Computed values

DFT (PBEsol) gives AlGe₂TaO₆ in P4/mmm (at a pressure of 20 GPa) a computed smallest direct gap of 1.133 eV.

HSE06@PBE gives Ge₆TeS₂Se₃ in Cm a computed smallest direct gap of 0.899 eV.

PBE+D3(BJ) gives Hf2SSe3 in P3m1 a computed smallest direct gap of 1.170 eV. When Hf2SSe3 (alloy, P-3m1) is measured, the band gap is 1.35 eV (300 K, optical absorption edge).

DFT (PBE) gives rutile GeO₂ in P4₂/mnm (at a pressure of 8 GPa) a computed smallest direct gap of 2.325 eV. Experiment gives GeO2 (rutile, P42/mnm) at ambient pressure a band gap of 4.68 eV (10 K, optical absorption).

HSE06@PBE predicts that cubic CdSe in F-43m has a computed smallest direct gap of 1.329 eV. Experimentally, it has a band gap of 1.7 eV (sphalerite, 300 K, direct).

GW (G₀W₀@PBE) predicts that Ga2AlSb3 in P3m1 has a computed smallest direct gap of 0.848 eV.

HSE06@PBE gives Na₃NbO₈ in I-42m (+1% (001) biaxial strain) a computed smallest direct gap of 5.097 eV.

PW91 gives AgCd₂CCl in P4/mmm a computed smallest direct gap of 0.690 eV.

PBEsol0 predicts that CaCd₂As₂ in P-3m1 has a computed smallest direct gap of 1.560 eV.

DFT (PBE) gives a two-dimensional structure of MoSe₂ (biaxial in-plane strain ε = -1.5%) a computed smallest direct gap of 1.603 eV.

HSE06@PBE gives WGePbO6 in P2 (on the lattice of ZrGePbO6) a computed smallest direct gap of 4.501 eV.

DFT (LDA) gives Sn₂Ge₂SeTe₃ in Pm (+1% (001) biaxial strain) a computed smallest direct gap of 0.477 eV.

GW (G₀W₀@PBEsol) gives ScGaAl2N4 in P3m1 a computed smallest direct gap of 4.471 eV.

B3LYP gives 2H-ScCuO₂ (+2.4% (10-10) biaxial strain) a computed smallest direct gap of 4.108 eV. As measured, unstrained ScCuO2 (3-layer polytype, R-3m) has an optical gap of 3.88 eV (powder, UV-vis absorption spectra).

HSE06@PBE gives Mg₇PbSe₆Te₂ in Amm2 (under uniaxial strain of -1.2% in the [001] direction) a computed smallest direct gap of 2.576 eV.

mBJ predicts that Na2MgSn in P63/mmc (-1% uniaxial strain along [0001]) has a computed smallest direct gap of 0.731 eV.